{"compound": "Fe3InSn2", "space_group": "P6/mmm", "method": "SCAN", "remark": "not the ground state", "ΔE_f [eV per atom]": -0.01}
{"compound": "monoclinic Ge2SnTe4", "space_group": "C2/m, No. 12", "system": "(001) biaxial strain, ε = -2.4%", "method": "MS-B86bl", "near-Fermi-level density of states (DOS, window half-width ≈ 0.2 eV) [states/eV per atom]": 0.391}
{"compound": "monoclinic ZnIrCa2O6", "space_group": "C2/m, No. 12", "method": "DFT (PBEsol)", "near-Fermi-level density of states (DOS, window half-width ≈ 0.2 eV) [states/eV per atom]": 0.352, "spin polarization around the Fermi energy [%]": -15.48, "maximum spin magnetic moment on a single atom [Bohr magnetons]": 1.367}
{"compound": "VMo2", "space_group": "P-3m1", "method": "DFT (PBEsol)", "ΔE_f [eV per atom]": -0.11}
{"compound": "orthorhombic Al2Te3", "space_group": "Imm2, No. 44", "system": "using the Ga2Te3 cell parameters", "method": "DFT (PBEsol)", "B_0 [GPa]": 31}
{"compound": "tetragonal Al4CuCo3", "space_group": "P4/mmm, No. 123", "system": "-1.2% strain applied along the [100] axis", "method": "MACE-MPA-0 (machine-learned potential)", "mean atomic volume [Å³ per atom]": 11.9}
{"compound": "orthorhombic NiCr2B2", "space_group": "Immm, No. 71", "method": "r2SCAN+rVV10", "near-Fermi-level density of states (DOS, window half-width ≈ 0.2 eV) [states/eV per atom]": 0.533}
{"compound": "cubic PtCr3", "space_group": "Pm-3m, No. 221", "method": "SevenNet-l3i5 (machine-learned potential)", "G_VRH [GPa]": 78.26, "aggregate Young's modulus Y (VRH) [GPa]": 213.4, "stiffness matrix element C11 [GPa]": 325.4, "stiffness matrix element C12 [GPa]": 228.8, "stiffness matrix element C44 [GPa]": 108.2, "Poisson's ratio (Hill)": 0.364}
{"compound": "orthorhombic SnPb4Se2Te3", "space_group": "Imm2, No. 44", "system": "(010) biaxial strain, ε = +1.5%", "method": "HSE06 hybrid DFT", "calculated bandgap [eV]": 0.84}
{"compound": "SbSiSe", "space_group": "P4/nmm", "method": "HSE06 hybrid DFT", "remark": "doubtful: it includes the strain energy of another functional's geometry", "ΔE_f [eV per atom]": 0.29}
{"compound": "monoclinic Ga2K2As3", "space_group": "P21/c, No. 14", "system": "+1.5% strain applied along the [100] axis", "method": "DFT (PBEsol)", "mean atomic volume [Å³ per atom]": 25.9, "experimental value": "unstrained Ga2K2As3 (P21/c): volume = 25.95 Å³/atom (diffraction)"}
{"compound": "monoclinic W5Mo4", "space_group": "C2/m, No. 12", "system": "(001) biaxial strain, ε = -1%", "method": "r2SCAN meta-GGA", "lattice parameter a [Å]": 9.390, "unit cell dimension b [Å]": 4.431, "lattice parameter c [Å]": 8.217, "density ρ [g/cm3]": 15.36, "average distance from each atom to its closest neighbor [Å]": 2.709, "shortest bond length from Mo to its first coordination sphere [Å]": 2.708}
{"compound": "orthorhombic Ta3HfSiC2", "space_group": "Cmcm, No. 63", "method": "HSE03", "mean atomic volume [Å³ per atom]": 13.8}
{"compound": "orthorhombic Sn2CuAuPd4", "space_group": "Pmmm, No. 47", "system": "under biaxial strain of -4.5% in the (001) plane, other dimensions fixed", "method": "PET-OMat-S (machine-learned potential)", "lowest zone-centre optic mode frequency (negative when imaginary) [1/cm]": 66.49}
{"compound": "Al2SeSCl2", "space_group": "Pm", "system": "+2.4% uniaxial strain along [010], other dimensions held", "method": "rev-vdW-DF2", "strong-absorption edge at α = 10 × 10⁴ cm⁻¹ [eV]": 4.126, "R(589 nm) [%]": 14.39, "n(589 nm)": 2.222, "extinction coefficient at 589 nm": 0.000, "n(193 nm)": 1.855, "extinction coefficient at 193 nm": 1.440}
{"compound": "tetragonal Ca2SrBaSe8", "space_group": "P422, No. 89", "method": "SCAN", "hole effective mass (harmonic mean over directions) [m_0]": 0.440}